r2SCAN+D3(BJ) run on K2TaSbO6 in No. 225, substitutional N on the O site, site fraction 1/24 finished: net spin magnetic moment per cell = 1 μ_B, largest on-site spin moment = 0.592 μ_B
hybrid DFT (HSE06) run on Ge5Si3 in No. 156, neutral Ge on the Si site (site 2 of 3), supercell of 32 atoms finished: calculated widest band gap in the vicinity of the Fermi level = 0.880 eV, calculated occupied-unoccupied gap = 0.880 eV
EAM (force field) run on Fe2PdCo3Ni3 in No. 157 finished: VRH shear modulus G = 55.19 GPa, Young's modulus (Voigt–Reuss–Hill average) = 148.2 GPa, highest Γ-point phonon frequency of the simulation cell = 264.3 1/cm, E_mix (ref. FeCoNi and PdCoNi, both P3m1) = -13.21 meV atom⁻¹
r2SCAN+rVV10 run on WMoS3Te in No. 6 (remark: doubtful: it includes the strain energy of another functional's geometry) finished: E_form = -0.8 eV atom⁻¹
PET-OMat-S (machine-learned potential) run on Li2CaAg3 in No. 164 finished: V/N = 20 Å³ per atom
DFT-PBEsol run on δ-Ni2Al3 in P-3m1 finished: DOS within ~0.2 eV of E_F = 0.266 states/eV per atom
DFT-PBE run on indium monotelluride in No. 194, (10-10) surface plane, 15.0 Å thick film finished: surface energy = 0.2 J m⁻²
DFT-PBE run on CdZn3SO3 in No. 6, substitutional Ag on the Cd site, 1 in every 4, with +1.5% equibiaxial strain parallel to (001) in the ordered crystal's frame (remark: doubtful: it includes the strain energy of another functional's geometry) finished: substitutional energy = 2.3 eV
HSE06@PBE run on monoclinic gallium(III) oxide, (100) surface plane, 18.2 Å thick film finished: calculated band gap = 3.6 eV [experimental value: bulk Ga2O3 (β, C2/m): optical gap 4.7 eV (single crystal, (100) face, UV transmission)]
GLLB-SC run on Al2GaPAs2 in No. 44, (100) surface plane, 5.9 Å thick film finished: calculated minimum direct band gap = 1.372 eV
DFT-PBE run on MgZn2O3 in P63mc, neutral Zn-on-Mg antisite, 48-atom cell finished: calculated widest band gap in the vicinity of the Fermi level = 1.343 eV, calculated occupied-unoccupied gap = 1.343 eV [experimental value: MgZn2O3 (alloy, P63mc): band gap 3.99 eV (film, optical transmission)]
PBE+D3(BJ) run on NbSSe in No. 187, substitutional Mo on the Nb site (next to 6 S), site fraction 1/8 finished: cell parameter a = 3.341 angstrom, c = 12.20 angstrom, average of the 6 shortest interatomic distances from the doping site = 2.436 angstrom, relative variation of the volume per atom = -1.097 %
DFT-PBE run on W3MoSi8 in No. 65, substitutional As on the Si site (next to 1 Mo, 5 Si and 4 W), site fraction 1/24 finished: cell parameter a = 4.573 angstrom, cell length b = 7.886 angstrom, c = 9.148 angstrom, average of the 10 shortest interatomic distances from the doping site = 2.665 angstrom, relative variation of the volume per atom = 0.687 %
DFT-PBEsol run on TaRe2 in No. 139, (110) surface plane, 11.1 Å thick film finished: DOS within ~0.2 eV of E_F = 0.890 states/eV per atom
PW91 run on TiPdSi2 in No. 11, (010) surface plane, 3.5 Å thick film finished: calculated band gap = 0.0 eV
DFT (r2SCAN) run on Al6P2Sb3As in No. 8 finished: E_form = -0.4 eV atom⁻¹
DFT-PBEsol run on TlInTe5 in No. 82 finished: directional harmonic mean hole mass ⟨1/m_h*⟩⁻¹ = 0.209 m₀, VRH shear modulus G = 14.28 GPa, Young's modulus (Voigt–Reuss–Hill average) = 34.61 GPa, highest Γ-point phonon frequency of the simulation cell = 173.6 1/cm, E_mix (ref. In2Te5 and Tl2Te5, both I4/m) = 1.170 meV atom⁻¹, Poisson's ratio (Hill) = 0.212
DFT-PBEsol run on fluorite-type strontium fluoride finished: calculated band gap = 7.1 eV
MACE-MPA-0 (machine-learned potential) run on SiGe2N4 in No. 74 finished: E_form = -0.3 eV atom⁻¹
DFT (r2SCAN) run on Li7AgAuN3 in No. 160 finished: m_e* = 0.23 m₀
DFT-PBE run on L12 Ni3Fe, substitutional Co on the Ni site, site fraction 1/24 finished: DOS within ~0.4 eV of E_F = 0.862 states/eV per atom, DOS spin polarization near E_F = -58.73 %, net spin magnetic moment per cell = 38.87 μ_B, largest on-site spin moment = 2.889 μ_B
DFT-PBE run on SrNb3O6 in No. 160, substitutional Ba on the Sr site, site fraction 1/7 finished: DOS within ~0.4 eV of E_F = 0.433 states/eV per atom
DFT-PBEsol run on ZrNb3 in No. 65, (010) surface plane, 7.2 Å thick film finished: DOS within ~0.2 eV of E_F = 1.443 states/eV per atom
DFT-PBEsol run on Sn2SSe in R-3m, Cl substituting for Se, 14.3% Cl finished: cell parameter a = 4.151 angstrom, c = 20.51 angstrom, average of the 6 shortest interatomic distances from the doping site = 3.068 angstrom, relative variation of the volume per atom = 2.054 %